Simulation summary

* CaRhSi (P4/nmm), no spin: r2SCAN meta-GGA incompressibility 77 GPa
* MnCO3 (R3): r²SCAN+U atomic volume 10.5 Å³/atom [measured: MnCO3 (R-3c): volume 10.28 Å³/atom (diffraction)]
* Li2TaSbO6 (R3, #146): r2SCAN meta-GGA ρ 6.60 g/cm³, energy relative to competing phases 9 meV/atom, atomization energy per atom 5.46 eV/atom
* CuMn2InTe4 (I-42m, #121): r²SCAN+rVV10 atomic volume 30.2 Å³/atom